DFT results

Compound  Symmetry  Case  Functional  Remark  Result  observed
Mo2 S1 Se7 Ti1 W1  P1  dopants far apart  rVV10  -  density of states within about 0.4 eV of the Fermi level 0.406 states/eV per atom  -
pentamagnesium digallide (001)  C2/c  film 9.1 angstroms in thickness  DFT (r2SCAN)  doubtful: it includes the strain energy of another functional's geometry  surface energy 0.76 J/m²  -
Cl1 Eu1 F1  P4/nmm  Br substitutional on Cl, substituted fraction x = 1/8  DFT (r2SCAN)  -  net spin moment of the cell 56 μB; largest spin moment on one atom 6.595 μB  -
RbTi5Se8 (rubidium titanium selenide)  C2/m  neutral missing Se atom (site 1 of 4), cell size N_atoms = 28  DFT (r2SCAN)  -  density of states within about 0.4 eV of the Fermi level 0.733 states/eV per atom  -
SrP4  P21/c  neutral P vacancy (4-fold site), 30-atom cell, P-rich  DFT (r2SCAN)  -  defect formation energy 1.35 eV  -
AlZrTaO6  P42nm  neutral O interstitial, 36-atom cell, from the pure elements  r2SCAN+D3(BJ)-ATM  doubtful: it includes the strain energy of another functional's geometry  defect formation energy 1.31 eV  -
Pb7 Se3 Te4  Cm  Bi substitutional on Pb (site 2 of 7), substituted fraction x = 1/21  hybrid DFT (HSE06)  -  calculated gap between filled and empty levels 0.000 eV  -
RaPtCl6 (radium platinum chloride)  R-3m  -  DFT (PBEsol)  -  volume 25.7 Å³ per atom  -
HfZr2Ag  P4/mmm  (110) surface, 11.1 Å film  vdW-DF-cx  doubtful  density of states within about 0.2 eV of the Fermi level 1.298 states/eV per atom  -
BaCuMnSe3 (barium copper manganese selenide)  Cmcm  (110) face, film 3.8 angstroms in thickness  optB88-vdW  -  electron affinity 4.48 eV  -
Zr3Fe  P4/mmm  (110) surface, 6.8 Å film  DFT (PBEsol)  -  mean distance to the nearest neighbour 2.720 Å; distance between the film's outermost nuclei 4.441 Å; shortest distance between two atoms 2.561 Å  -
MnZnTi2O6 (manganese zinc titanium oxide)  R3  In substitutional on Zn, substituted fraction x = 1/4  DFT-LDA  doubtful: it includes the strain energy of another functional's geometry  substitution energy 1.26 eV  -
Pd3Au3In2  Pmmm  -  DFT (r2SCAN)  -  lattice constant a 4.102 Å; lattice constant b 4.146 Å; lattice constant c 8.034 Å; density 13.85 g/cm³; mean distance to the nearest neighbour 2.849 Å; mean distance from Pd to its 12 nearest neighbours 2.883 Å  -
TiPt2Al  P4/mmm  neutral Al-on-Ti antisite, under -1% of biaxial strain in the (001) plane, 48-atom cell, from the pure elements  PET-MAD-S 1.6 (machine-learned potential)  -  defect formation energy 0.30 eV  -
La2Pt6Zn intermetallic  -  thin (0001)-oriented layer, approximately 12 Å thick, indexed in the ordered unit cell, with Pd on the outermost Pt sites  hybrid DFT (HSE06)  -  density of states within about 0.2 eV of the Fermi level 0.142 states/eV per atom  -
andalusite (Al2SiO5)  -  Ga substitutional on Si, substituted fraction x = 1/4  DFT (PBEsol)  -  substitution energy 5.46 eV  -
PdAg3 intermetallic  Pmmn  (100) face, film 11.6 angstroms in thickness  BLYP  -  surface energy 0.63 J/m²  -
Pt6Cu5As (platinum copper arsenide)  Immm  -  hybrid DFT (HSE06)  -  density of states within about 0.4 eV of the Fermi level 0.299 states/eV per atom  -
Ba2SrS3 (barium strontium sulfide)  P-3m1  -  hybrid DFT (HSE06)  -  calculated widest gap near the Fermi level 3.181 eV; calculated gap between filled and empty levels 3.181 eV  -
Ca5Cu2In intermetallic  Fmmm  -  DFT (PBEsol)  -  density of states within about 0.4 eV of the Fermi level 0.691 states/eV per atom  -
BaLaCo2O5  P4/mmm  -  r2SCAN+rVV10  -  volume 13.0 Å³ per atom  -
alpha-uranyl oxide (10-10)  P-3m1  film 19.5 angstroms in thickness  PBEsol+U  -  electron affinity 5.31 eV  -
francium astatide (110)  Pm-3m  film 9.9 angstroms in thickness  hybrid DFT (HSE06)  -  electron affinity 2.00 eV  -
LaScNi4 intermetallic  F-43m  Ta substitutional on Sc, substituted fraction x = 1/4  vdW-DF2  -  density of states within about 0.4 eV of the Fermi level 0.860 states/eV per atom  -
RuAs3  P-1  (001) surface, 19.3 Å film  hybrid DFT (HSE06)  doubtful  work function 4.88 eV  -
Rb1 Sc5 Se4 Te4  Cm  -  DFT (r2SCAN)  -  volume 29.1 Å³ per atom  -
wurtzite-stannite MgCu2SiS4  -  Ca substitutional on Mg, substituted fraction x = 1/4  DFT (r2SCAN)  -  calculated widest gap near the Fermi level 2.237 eV; calculated gap between filled and empty levels 2.237 eV  undoped MgCu2SiS4 (Pmn21): band gap = 3.2 eV (powder, UV/Vis/NIR diffuse reflectance)
Pd4Te  Fdd2  (100) surface, 9.6 Å film  DFT (PBEsol)  -  mean distance to the nearest neighbour 2.652 Å; distance between the film's outermost nuclei 8.018 Å; shortest distance between two atoms 2.587 Å  -
Ge1 Ni3 Pd2 Si3  Amm2  -  PET-OMat-S (machine-learned potential)  -  shear modulus (Hill average) 37.81 GPa; Young's modulus (Hill average) 104.8 GPa; Poisson's ratio (Hill average) 0.387; longitudinal speed of sound in a polycrystal 5.178 km/s; transverse speed of sound in a polycrystal 2.227 km/s; elastic Debye temperature 316.9 K  -
Au5Ag4Ge (gold silver germanide)  P4/mmm  (101) face, film 11.4 angstroms in thickness  hybrid DFT (HSE06)  -  work function 4.54 eV  -
tetragonal strontium titanium oxide  I4/mcm  C substitutional on O (4-fold site), substituted fraction x = 1/24  DFT (PBEsol)  -  net spin moment of the cell 2 μB; largest spin moment on one atom 0.974 μB  -
SrMgNiGa intermetallic  R3m  neutral antisite Ga on the Ni sublattice, cell size N_atoms = 32  r2SCAN+rVV10  -  density of states within about 0.4 eV of the Fermi level 0.577 states/eV per atom  -